DFT results

- copper gallium tin sulfide (CuGaSnS₄) (I4̄, tetragonal): r2SCAN+rVV10 volume per atom 21.5 Å^3/atom
- Y-Ni-Al compound Y₂Ni₂Al (Immm, orthorhombic): DFT (r2SCAN) volume per atom 18.7 Å^3/atom
- kesterite Cu₂S₄SiZn: r2SCANh volume per atom 17.9 Å^3/atom; vs experiment: Cu2S4SiZn (Pmn21): volume = 18.26 Å³/atom (296 K, diffraction)
- yttrium platinum germanide (Y₂Pt₃Ge₅) (Ibam, orthorhombic): DFT (r2SCAN) volume per atom 18.6 Å^3/atom
- C36 Fe₂Zr (P6₃/mmc, hexagonal): DFT (r2SCAN) volume per atom 15.0 Å^3/atom; vs experiment: Fe2Zr (Fd-3m): volume = 14.83 Å³/atom (diffraction)
- Zn3Al2Se6 (R3): r2SCAN+rVV10 volume per atom 23.5 Å^3/atom
- lithium copper sulfide (Li₃CuS₂) (Ibam, orthorhombic): rev-vdW-DF2 volume per atom 16.0 Å^3/atom
- Y-Mg-Sn compound Y₄Mg₃Sn (Im3̄m, cubic): DFT (r2SCAN) volume per atom 26.8 Å^3/atom
- silver zinc aluminum sulfide (AgZn₂AlS₄) (I4̄2m, tetragonal): DFT (r2SCAN) volume per atom 20.4 Å^3/atom
- FKO₄SZn (C2/c, monoclinic): DFT (r2SCAN) volume per atom 13.0 Å^3/atom
- indium sulfide (In₅S₇) (C2/m, monoclinic): DFT (r2SCAN) volume per atom 22.9 Å^3/atom
- Ag₂BInS₄ (I4̄, tetragonal): hybrid DFT (HSE06) volume per atom 20.3 Å^3/atom
- scandium tantalum carbide (ScTaC) (P3̄m1, trigonal): DFT (r2SCAN) volume per atom 15.4 Å^3/atom
- FeRh3 (P63/mmc): DFT (r2SCAN) volume per atom 13.5 Å^3/atom
- theta-Al₂O₃: DFT (r2SCAN) volume per atom 9.4 Å^3/atom; vs experiment: volume = 9.37 Å³/atom (diffraction)
- CaLaMgO₆Ta (P2₁, monoclinic): DFT (r2SCAN) volume per atom 12.3 Å^3/atom
- Cu₂SSnTe₂ (Imm2, orthorhombic): DFT (r2SCAN) volume per atom 25.6 Å^3/atom
- vanadium oxide (V₆O₁₃) (Cm, monoclinic): r2SCAN+U volume per atom 11.5 Å^3/atom; vs experiment: V6O13 (Pc): volume = 11.52 Å³/atom (95 K, diffraction)
- calcium silver arsenide (CaAgAs) (P6̄2m, hexagonal): DFT (r2SCAN) volume per atom 21.3 Å^3/atom; vs experiment: volume = 21.32 Å³/atom (diffraction)
- Ca2SnO4 (Pbam): hybrid DFT (HSE06) volume per atom 13.0 Å^3/atom; vs experiment: volume = 13.02 Å³/atom (diffraction)
- zirconium gallium carbide (Zr₆GaC₄) (Cmcm, orthorhombic): DFT (r2SCAN) volume per atom 15.2 Å^3/atom
- GeH₂La₂ (I4/mmm, tetragonal): hybrid DFT (HSE06) volume per atom 19.1 Å^3/atom
- In₃PTe₃ (R3m, rhombohedral): r2SCAN+rVV10 volume per atom 32.8 Å^3/atom
- Mg2CdTe3 (Cmc21): DFT (r2SCAN) volume per atom 34.3 Å^3/atom
- Ti-Ru compound Ti₅Ru (C2/m, monoclinic): DFT (r2SCAN) volume per atom 16.2 Å^3/atom
- yttrium cobalt silicide (YCoSi₂) (Cmcm, orthorhombic): DFT (r2SCAN) volume per atom 16.1 Å^3/atom
- lanthanum gold nitride (La₃Au₂N) (Cmcm, orthorhombic): DFT (PBEsol) volume per atom 25.1 Å^3/atom
- Pd-Pb compound PdPb₂ (I4/mcm, tetragonal): r2SCAN+rVV10 volume per atom 23.1 Å^3/atom; vs experiment: volume = 22.95 Å³/atom (diffraction)
- aluminum vanadium oxide (Al₂VO₅) (Cmcm, orthorhombic): DFT (r2SCAN) volume per atom 10.0 Å^3/atom
- O₁₂Te₃W (P1̄, triclinic): r2SCAN+rVV10 volume per atom 11.5 Å^3/atom
- In4Se (I4/m): r2SCAN+rVV10 volume per atom 25.4 Å^3/atom
- manganese indium chromium selenide (Mn₂InCr₃Se₈) (R3̄m, rhombohedral): hybrid DFT (HSE06) volume per atom 22.8 Å^3/atom